Q: What does GGA-PBEsol give for Ag2SnPbTe4 [Fmm2, no. 42] (in the Ag2SnGeTe4 lattice)?
A: The average DOS within approximately ±0.2 eV of the Fermi level is 0.073 states/eV per atom.

Task: estimate the PET-OMat-S (machine-learned potential) result for PbMg2Se3 [P2_1/m, no. 11].
Answer: B0 54 GPa

Task: estimate the GAM result for SbFeO3 [R3c, no. 161] (remark: not the ground state; doubtful).
Answer: net magnetization 1.00 μB per atom

Task: estimate the r²SCAN result for antiperovskite Lu3AlC.
Answer: B0 94 GPa

Task: estimate the r²SCAN result for SrCaTi4O10 [P1, no. 1].
Answer: formation enthalpy -3.41 eV atom⁻¹

Task: estimate the GW (G₀W₀@HSE06) result for C2H6N10O2 [P-1, no. 2] (external pressure of 1.5 GPa).
Answer: theoretical direct gap Eg,dir 6.113 eV

Task: estimate the rev-vdW-DF2 result for I2Br [C2, no. 5] (-1% uniaxial deformation along [100]).
Answer: harmonic average of the effective mass of holes over crystal directions 0.811 m_e, total energy per atom referenced to zero strain 0.167 meV per atom and σ (uniaxial, tension positive) -0.089 GPa

Task: estimate the GGA-PBEsol result for cesium hexaiodotellurate [Fm-3m, no. 225].
Answer: lowest zone-center optical phonon frequency (negative if imaginary) 11.96 cm⁻¹, average high-frequency dielectric constant 5.940, directionally averaged long-wavelength refractive index 2.437 and linear birefringence (e-ray index minus o-ray index) 0.000

Q: What does r²SCAN give for Co6NiTi2Si2 [P3m1, no. 156]?
A: The theoretical density is 7.393 g/cm^3, the mean nearest-neighbour distance is 2.333 Å, the cell length a is 3.884 Å, the cell parameter along the c axis is 9.700 Å and the average first-shell bond length around the Ti site is 2.530 Å.

Q: What does PET-OMAD-S (machine-learned potential) give for Hg5SnSe5Te [Pmm2, no. 25]?
A: The formation enthalpy is -0.16 eV atom⁻¹.

Q: What does r²SCAN give for TiNbCo4 [F-43m, no. 216]?
A: The formation enthalpy is -0.08 eV atom⁻¹.

Q: What does TPSS give for V4Mo3Cu [P4/mmm, no. 123]?
A: The average DOS within approximately ±0.2 eV of the Fermi level is 1.027 states/eV per atom.

Task: estimate the r²SCAN result for YScAl6 [P4/mmm].
Answer: theoretical density 3.400 g/cm^3, mean nearest-neighbour distance 2.907 Å, cell length a 4.167 Å, cell parameter along the c axis 8.320 Å and Al-site bond length averaged over the 12 nearest neighbours 2.945 Å

Q: What does SCAN+rVV10 give for SnGe4SiN8 [I-4, no. 82]?
A: The cell volume per atom is 11.5 Å3/atom.

Q: What does MS1 give for CrGe2F6 [P-1, no. 2]?
A: The largest local spin magnetic moment μ_spin is 3.734 μ_B.

Q: What does AM05+SOC give for Al3B3Sb4As2 [P3m1]?
A: The theoretical electronic band gap is 0.00 eV.

Q: What does GGA-PBEsol give for FeWO4 [P-1] (remark: doubtful: it relaxed to a cell whose proportions differ from the given one's by over 8%)?
A: The cell volume per atom is 10.8 Å3/atom.
When FeWO4 (P2/c) is measured, the volume is 11.13 Å³/atom (diffraction).

Task: estimate the PET-OMat-S (machine-learned potential) result for Pb2CdSn2S5 [R-3m] (+1% biaxial strain in the (0001) plane).
Answer: total energy per atom referenced to zero strain 1.125 meV per atom and average in-plane stress (tensile positive) 0.722 GPa

Q: What does optB88-vdW give for C5H9NO3S [P1, no. 1] (external pressure of 4.5 GPa)?
A: The theoretical direct gap Eg,dir is 3.849 eV.

Q: What does HSE06 give for SnZnGe2O6 [R3, no. 146] (R3 atomic arrangement with 42% mixed pairs)?
A: The theoretical electronic band gap is 3.85 eV.

Q: What does MACE-MPA-0 (machine-learned potential) give for Mn3FeZn12 [Im-3m, no. 229]?
A: The Hill shear modulus is 45.66 GPa, the E_VRH is 118.0 GPa, the elastic stiffness coefficient c11 is 128.5 GPa, the elastic stiffness coefficient c12 is 77.53 GPa, the elastic stiffness coefficient c44 is 67.43 GPa and the Poisson's ratio from the Hill-averaged bulk and shear moduli is 0.292.

Task: estimate the PET-OMat-S (machine-learned potential) result for Ni8AgSn3 [P-6m2, no. 187].
Answer: formation enthalpy -0.04 eV atom⁻¹

Task: estimate the BEEF-vdW result for LaY3Ag2 [P4/mmm] (+3.6% uniaxial strain along [110]).
Answer: average DOS within approximately ±0.2 eV of the Fermi level 1.271 states/eV per atom, total energy per atom referenced to zero strain 6.338 meV per atom and σ (uniaxial, tension positive) 1.999 GPa

Task: estimate the B1WC result for CaReF6 [R-3] (-2.4% uniaxial strain along [0001], other dimensions held).
Answer: largest local spin magnetic moment μ_spin 2.599 μ_B and median optical transition energy 13.06 eV

Task: estimate the B3PW91 result for SnZn7S7Se [P3m1, no. 156].
Answer: theoretical electronic band gap 1.33 eV

Q: What does r²SCAN give for Hf3TiRh4Si4 [Cc, no. 9]?
A: The formation enthalpy is -1.09 eV atom⁻¹.

Task: estimate the r²SCAN result for MnPtGe [P6_3/mmc, no. 194].
Answer: elastic stiffness coefficient c13 89.61 GPa, elastic stiffness coefficient c33 128.4 GPa, elastic stiffness coefficient c44 27.79 GPa, largest local spin magnetic moment μ_spin 4.198 μ_B, M_orb for the most magnetic atomic species 0.007 μ_B and Poisson's ratio from the Hill-averaged bulk and shear moduli 0.382

Q: What does LMBJ give for GaAlPAs [Pmm2, no. 25]?
A: The theoretical electronic band gap is 1.97 eV.

Task: estimate the optB88-vdW+SOC result for Mn2PtPdNi4 [Pmm2].
Answer: net magnetization 1.20 μB per atom

Q: What does PET-MAD-S 1.6 (machine-learned potential) give for ordered Mg0.5Cd0.5S [P3m1, no. 156]?
A: The formation enthalpy is -1.26 eV atom⁻¹.

Q: What does BEEF-vdW give for CsCl-type lead(II) telluride (external pressure of 4.5 GPa)?
A: The cell volume per atom is 29.9 Å3/atom.
In experiments on PbTe (Fm-3m) at ambient pressure, the volume is 33.60 Å³/atom (diffraction).

Q: What does r²SCAN give for 3R delafossite YCuO2 (-1.2% equibiaxial strain in (10-10))?
A: The cell volume per atom is 15.1 Å3/atom.